compound & space group & case & functional & remark & result & experiment \\
\hline
AgCu$_2$Sn & P2$_1$/m, monoclinic & (010)-oriented surface, film 8.7 angstroms in thickness & PBE+D3(BJ) & - & calculated band gap 0.0 eV & - \\
PbGeAs$_2$ & Cm, monoclinic & - & DFT-LDA & doubtful: it includes the strain energy of another functional's geometry & formation energy 0.1 eV per atom & - \\
Ga$_8$Se$_5$S$_3$ & P3m1, trigonal & neutral Cu at an interstitial site, 48-atom supercell, elemental reference states & MACE-MPA-0+D3(BJ) (machine-learned potential) & - & formation energy 1.0 eV & - \\
Sn$_3$Ge$_2$ & Cm, monoclinic & neutral Sn monovacancy (site 2 of 6), supercell of 30 atoms & GGA-PBE & doubtful & net spin moment of the cell 0.195 μB; largest spin moment on one atom 0.036 μB & - \\
MgZnO$_2$ & Pmc2$_1$, orthorhombic & (010)-oriented surface, film 5.7 angstroms in thickness & revPBE+D3(BJ) & doubtful: it includes the strain energy of another functional's geometry & surface energy 1.5 J/m² & - \\
TeSeO$_6$ & C2, monoclinic & ultrathin sheet, 2 layers thick & DFT-LDA & - & calculated band gap 2.4 eV & - \\
AlVC$_2$ & P6$_3$mc, hexagonal & - & GGA-PBEsol & - & volume 12 Å³ per atom & - \\
MnP-type NiGe & - & (010)-oriented surface, film 3.5 angstroms in thickness & GGA-PBEsol & - & work function 4.9 eV & - \\
L11 NiCu & R-3m & (11-20) surface, 7.4 Å film & BLYP & doubtful: it includes the strain energy of another functional's geometry & surface energy 1.7 J/m² & - \\
Ge$_5$Si$_9$ & C2, monoclinic & neutral Si monovacancy (site 2 of 5), supercell of 28 atoms & WC & doubtful & net spin moment of the cell 0.430 μB; largest spin moment on one atom 0.071 μB & - \\
FePtPd$_2$Ni$_4$ & P4mm, tetragonal & - & r²SCAN & - & density of states within about 0.4 eV of the Fermi level 0.912 states/eV per atom; spin polarisation near the Fermi level -62.72 %; largest spin moment on one atom 3.264 μB & - \\
B1 ZrN & - & (110)-oriented surface, film 6.5 angstroms in thickness & PET-OMAD-S (machine-learned potential) & - & surface energy 2.9 J/m² & - \\
Ti$_2$CO & R$\bar{3}$m, rhombohedral & - & GGA-PBEsol & without LO-TO splitting & highest zone-center phonon 699 cm⁻¹ & - \\
In$_2$BrI & Amm2, orthorhombic & (010)-oriented surface, film 11.6 angstroms in thickness & HSE & - & calculated band gap 1.7 eV & - \\
InGaSSe & P3m1 & sheet, 3 layers & HSE06@PBE & - & calculated smallest direct gap 1.637 eV & - \\
chalcopyrite InGaP2 & I-42d & (110) surface, 4.0 Å film & GGA-PBEsol & - & ionization energy 5.5 eV & - \\
WMoO4 & Cm & - & PBE+D3(BJ) & - & lattice constant a 10.12 Å; lattice constant b 2.819 Å; lattice constant c 4.883 Å; density 8.304 g/cm³; mean distance to the nearest neighbour 2.029 Å; β of the conventional cell 99.26 ° & - \\
NiPSe2S & - & sheet & optB86b-vdW & not the ground state & magnetic moment 0.3 μB per atom & - \\
TaMoSSe$_3$ & P3m1, trigonal & P-on-Se substitution (site 2 of 3), 1 out of 12 & PBE+D3(BJ) & - & density of states within about 0.4 eV of the Fermi level 0.464 states/eV per atom & - \\
2H-WS2 & P63/mmc & sheet, 3 layers & LDA (VWN) & - & calculated smallest direct gap 1.770 eV & bulk WS2 (P63/mmc): smallest direct gap 2.0 eV (300 K, A exciton transition energy, exciton binding not added) \\
MgAl$_2$ & Cmmm, orthorhombic & neutral Al monovacancy (site 3 of 3), 36-atom simulation cell, Mg-rich chemical potentials & PET-MAD-S 1.6 (machine-learned potential) & - & formation energy 0.7 eV & - \\
Fe & - & (001) film, about 9 Å thick, with Cu for the outermost Fe & GGA-PBEsol & - & work function 4.3 eV & - \\
Hf$_3$ZrO$_8$ & Pmm2, orthorhombic & neutral O monovacancy (site 1 of 6), 48-atom supercell, elemental reference states & MACE-MPA-0 (machine-learned potential) & - & formation energy 4.3 eV & - \\
TaC & - & (001) thin film, ca. 9 Å thick, outermost tantalum exchanged for titanium & GGA-PBEsol & - & density of states within about 0.2 eV of the Fermi level 0.268 states/eV per atom & - \\
YB$_2$C$_2$ & P4/mbm, tetragonal & (101)-oriented surface, film 7.3 angstroms in thickness & GGA-PBEsol & - & surface energy 2.1 J/m² & - \\
NaLiSrGeS4 & I-4 & - & DFT-LDA & - & formation energy -1.3 eV per atom & - \\
BaSn & Cmcm, orthorhombic & (001)-oriented surface, film 18.9 angstroms in thickness & GGA-PBE & - & surface energy 0.5 J/m² & - \\
PbGeSSe & Pmn2$_1$, orthorhombic & (100)-oriented surface, film 4.1 angstroms in thickness & PET-OMAD-S (machine-learned potential) & - & surface energy 0.3 J/m² & - \\
HgZnSSe & P3m1, trigonal & - & HSE & - & calculated widest gap near the Fermi level 0.830 eV; calculated gap between filled and empty levels 0.830 eV & - \\
TaN & - & (10-10) film, about 8 Å thick, with W for the outermost Ta & GGA-PBEsol & - & mean distance to the nearest neighbour 2.060 Å; height between the outermost atoms 5.506 Å; distance from a replaced site to the nearest atom of the rest of the film 2.035 Å & - \\
HfSiS & P4/nmm, tetragonal & - & RPBE & - & volume 17 Å³ per atom & volume 16.52 Å³/atom (diffraction) \\
SnPtTe$_4$ & P2/m, monoclinic & In-on-Sn substitution, 1 out of 4 & r²SCAN & - & density of states within about 0.4 eV of the Fermi level 0.341 states/eV per atom & - \\